Computed values

rhombohedral Ti3Ag3Pt2 (space group R-3m) by PBEsol+DMFT → maximum long-time d-shell magnetic moment in the paramagnetic phase 0.388 μB, largest unscreened (instantaneous) d-shell local moment 1.674 μB, quasiparticle mass enhancement 1.296
orthorhombic SrAu2GeS2Se2 (space group P2_12_12), ordered P21212 structure with 46% unlike-atom pairs by HSE06 → ρ_calc 5.719 g/cc, average nearest-neighbor distance ⟨dNN⟩ 2.393 angstrom, lattice parameter a 6.425 angstrom, b lattice parameter 7.545 angstrom, c-axis lattice parameter 9.299 angstrom
La2Zr2O7 (space group C2/m), +3% biaxial strain in the (001) plane, other dimensions held by PBEsol → electron band mass 0.55 m_0
hexagonal molybdenum phosphide (space group P6_3/mmc), (0001)-plane biaxial strain: -1% by PBEsol → N(E) within ~0.2 eV of EF 0.420 states/eV per atom, average Fermi velocity 6.042 10⁵ m/s, energy difference ΔE with respect to the unstrained lattice 3.248 meV atom⁻¹, direction-averaged in-plane stress σip (positive for tension) -3.740 GPa
Ga5NAs3P (space group R3m) by PBEsol → cell volume per atom 19.9 A^3/atom
CuCoAl (space group P-62m) by r²SCAN → N(E) within ~0.2 eV of EF 0.343 states/eV per atom, spin polarisation in the vicinity of the Fermi level 5.08 %, maximum site-projected spin moment 1.532 μB
trigonal Sc2CF2 (space group P-3m1) by mTASK → electron band mass 0.65 m_0
LaGaO3 (space group Imma) by r²SCAN → bulk modulus K 185 GPa; vs lab value: LaGaO3 (Pnma): bulk modulus = 172 GPa (isothermal equation of state from diffraction to 2.2 GPa)
Rb2LaInO4 (space group P2/m), on the lattice of Rb2LaYO4 by vdW-DF-cx → hole effective mass (harmonic mean over directions) 1.532 m_0
rhombohedral Na2Hg2CaBi2 (space group R-3m), (0001)-plane biaxial strain: -2% by r²SCAN → cell volume per atom 29.4 A^3/atom
trigonal Ni2CuIn2 (space group P-3m1), (0001)-plane biaxial strain: +1.5% by PBEsol → cell volume per atom 15.8 A^3/atom
rhombohedral Cd3BeTe4 (space group R3m) by PBEsol → electron band mass 0.09 m_0
monoclinic MgSiAsP (space group Cc), ordered P1 structure with 67% unlike-atom pairs by ωB97X → computed Eg 6.30 eV
ReF6 (space group R-3), at 2 GPa by rVV10 → total magnetic moment per atom 0.14 μB/atom
monoclinic Pd4Au2Ag3 (space group C2/m) by EAM (force field) → polycrystalline shear modulus in the Voigt-Reuss-Hill approximation 38.64 GPa, Young's modulus E in the Hill approximation 107.1 GPa, Poisson's ratio νH in the Hill approximation 0.386, longitudinal wave velocity of the polycrystalline aggregate 3.948 km s⁻¹, transverse acoustic velocity vT in polycrystalline form 1.703 km s⁻¹, θD from elastic constants 228.1 K
rhombohedral CuInSn6 (space group R-3), -3.6% [1-100] uniaxial strain, lateral dimensions fixed by r²SCAN → N(E) within ~0.2 eV of EF 0.470 states/eV per atom, axial stress under uniaxial loading (tensile positive) -2.876 GPa